First-principles data

We ran r2SCAN+rVV10, harmonic on RbAg₅Se₃ (P4/nbm) (element: Rb) and found that its lowest optical phonon at Γ (negative if imaginary) by r2SCAN is 31 cm⁻¹, its highest phonon at Γ without the LO shift by r2SCAN is 175 cm⁻¹, its lowest phonon among the waves that double the cell (negative if imaginary) by r2SCAN is -10 cm⁻¹, its most imaginary phonon (negative, or 0 if there is none) by r2SCAN is -10 cm⁻¹ and its top of the phonon spectrum by r2SCAN is 179 cm⁻¹.
Experiment gives HgF (I4/mmm) a density of 8.73 g/cm³ (given as specific gravity). We ran optB86b-vdW on HgF (I4/mmm) and found that its density is 9.69 g/cm³ and its energy above competing phases is -105 meV/atom.
We ran r²SCAN on Cs₂Pb₂ClF₅ (P4mm) and found that its energy above competing phases is 18 meV/atom.
When sulvanite-type Cu₃TaS₄ is calculated with r²SCAN, the formation energy is -0.72 eV/atom.
When Li4BeP2 (P-4m2) is calculated with HSE, the net magnetic moment is 0.00 μB/atom.
When Y₂Tl₃O₂ (P4/mmm) is calculated with r2SCAN+rVV10, the volume is 22.2 Å³/atom.
We ran r²SCAN on Li₃Sr₃H₇F₂ (P4/mmm) and found that its volume is 11.0 Å³/atom.
When Pb2HoSbO6 (P21/c) is calculated with HSE (remark: 4f levels left out), the theoretical least direct gap is 3.84 eV.
We ran r²SCAN on Sc₂OsAg (Fm-3m) and found that its net magnetic moment is 0.00 μB/atom.
We ran r²SCAN on CsKHfO₃ (I4mm) and found that its electronic permittivity is 3.30, its lowest optical vibration at Γ is 74 cm⁻¹, its highest vibration at Γ, with the longitudinal shift is 748 cm⁻¹, its mean frequency of the polar vibrations is 168 cm⁻¹ and its ions' part of the static permittivity is 6.9.
When KSn₃P₃ (P3m1) is calculated with r2SCAN+rVV10, the density is 4.41 g/cm³, the cohesive energy is 3.33 eV/atom and the states at Fermi level is 0.415 per eV per atom.
When CaCdO₂ (P4/mmm) is calculated with r²SCAN, the density is 5.74 g/cm³, the energy above competing phases is 2 meV/atom and the cohesive energy is 4.46 eV/atom.
When KNaBe2Sb2 (P-6m2) is calculated with r²SCAN, the formation energy is -0.32 eV/atom.
When Mg₂Pt₄Si (P4/mmm) is calculated with r²SCAN, the density is 13.11 g/cm³, the cohesive energy is 5.21 eV/atom and the states at Fermi level is 0.251 per eV per atom.
When K₂SiAs₂ (Ibam) is calculated with r²SCAN, the electronic permittivity is 5.63.
In the lab, P4N4Cl8 (phase not stated) shows a formation enthalpy of -259.2 kcal/mol (relative to white phosphorus). We ran r2SCAN+D4 on PNCl2 (I-42d) and found that its formation energy is -0.75 eV/atom.
When CsAlTe₂ (C2/c) is calculated with r²SCAN, the theoretical band gap is 2.43 eV.
We ran r2SCAN, of the electrons alone on Cu₃TaTe₂Se₂ (Cmm2) and found that its refractive index is 2.742 and its birefringence is 0.091.
When Rb2P2S6 (Immm) is calculated with HSE, the theoretical least direct gap is 2.76 eV.
Measurements on SrBr2 (P4/n) find a volume of 32.22 Å³/atom (diffraction). When β-SrBr₂ (Fm-3m) is calculated with r²SCAN, the volume is 33.8 Å³/atom.
We ran HSE on BeCO₃·H₂O (P1) and found that its theoretical least direct gap is 7.79 eV.
We ran r²SCAN on Li₅Nb₅W₃O₂₄ (P1) and found that its static dielectric constant is 36.9.
We ran r2SCAN+rVV10 on HgB₂S₄ (P-1) and found that its static dielectric constant is 6.2.
When GeF₂ (P2₁2₁2₁) is calculated with r²SCAN, the net magnetic moment is 0.00 μB/atom.